Simulation summary

When triclinic InGaAl5Sb6As (P1) is calculated with r2SCAN with the gap of HSE06, with independent particles, the largest principal refractive index at 1310 nm is 3.38.

We ran ensemble Monte Carlo (on r2SCAN's valleys corrected by HSE06) on Zn3Sn2P4Te (I-4m2) (bands: hse06, direction: fastest, kelvin: 300, field: 100, length: 50) and found that its maximum of the electron velocity–field curve is 1.13 10⁷ cm/s, its electric field to reach 90% of the maximum electron drift velocity is 15 kV/cm, its electron velocity roll-off from the peak field Ep to 2E_p is 8 %, its electron drift velocity at 100 kV/cm is 0.92 10⁷ cm/s, its average electron energy at 100 kV/cm is 0.427 eV and its average electron velocity over the first 50 nm at 100 kV/cm is 1.90 10⁷ cm/s.

When monoclinic Ga2Si2O7 (P21/c) is calculated with DFT-r2SCAN, the aa component of the lattice thermal conductivity tensor at room temperature (BTE with r2SCAN force constants) is 10.68 W/(m·K), the κL along b at room temperature (r2SCAN, phonon BTE) is 10.44 W/(m·K), the κL along c at room temperature (r2SCAN-BTE) is 8.98 W/(m·K), the phonon mean free path at which the normalized cumulative κL reaches 0.5 (BTE with r2SCAN, T = 300 K) is 75.1 nm, the lattice contribution to the thermal conductivity at room temperature (directional average, single isotope per element, r2SCAN + BTE) is 10.24 W/(m·K) and the 4ph scattering rate Γ_4ph normalised by the total rate for heat-carrying modes at room temperature (BTE with r2SCAN force constants) is 6.3 %.

We ran DFT-r2SCAN on rhombohedral intermetallic LiLa2Mg16 (R3m) and found that its magnetic moment is 0.00 μB/atom.

We ran DFT-r2SCAN on monoclinic lithium aluminum titanium nitride (LiAlTi2N4) (P2/m) and found that its formation energy is -1.49 eV/atom.

We ran DFT-r2SCAN on the rhombohedral Zr2CoNiGeSb(11-20) surface (R3m) (spin polarization neglected) and found that its E_surf is 2.02 J/m^2.

We ran r2SCAN+rVV10 on monoclinic titanium niobium tungsten oxide (Ti3Nb3W2O16) (C2) and found that its theoretical density is 6.52 g/cm^3, its energy above the convex hull of competing phases is 82 meV atom⁻¹, its cohesive energy is 6.84 eV/atom and its DOS at EF is 0.20 per eV per atom.

We ran r2SCAN+rVV10 on α-LiBO2 and found that its atomic volume is 9.1 Å³ per atom. When LiBO2 (P21/c) is measured, the volume is 9.26 Å³/atom (diffraction).

When orthorhombic Hf(CN2)2 (Fddd) is calculated with DFT-PBEsol, the atomic volume is 10.3 Å³ per atom.

When α-Mg2SiO4 is calculated with DFT-r2SCAN, the theoretical density is 3.25 g/cm^3, the energy above the convex hull of competing phases is -27 meV atom⁻¹ and the cohesive energy is 5.85 eV/atom. Measurements on it find a density of 3.22 g/cm³ (forsterite, theoretical density).

We ran optB86b-vdW on anti-CdI2-type Ti2O (P-3m1) and found that its formation energy is -1.95 eV/atom.

When tetragonal barium molybdenum oxide (Ba2MoO5) (P4mm) is calculated with DFT-r2SCAN, the theoretical density is 5.27 g/cm^3, the energy above the convex hull of competing phases is 90 meV atom⁻¹ and the cohesive energy is 5.72 eV/atom.

We ran r2SCAN+D4 on Y3N2 (R-3m) and found that its photon-energy span of the hyperbolic band is 0.00 eV, its C*ab is 15, its lightness L* is 58, its CIE a* is 5, its b* component in CIE L*a*b* color space is 14 and its minimum plasma energy over polarizations is 2.03 eV.

When rhombohedral copper scandium selenide (Cu3ScSe3) (R-3) is calculated with r2SCAN+rVV10, the magnetic moment is 0.00 μB/atom.

When monoclinic K4Pr2Se3S4 (P2) is calculated with DFT-r2SCAN, the r2SCAN-calculated ε_inf is 5.06.

When monoclinic Rb3Ag2GaSeS3 (P21/c) is calculated with r2SCAN+rVV10, the theoretical density is 3.96 g/cm^3, the energy above the convex hull of competing phases is 47 meV atom⁻¹ and the cohesive energy is 3.32 eV/atom.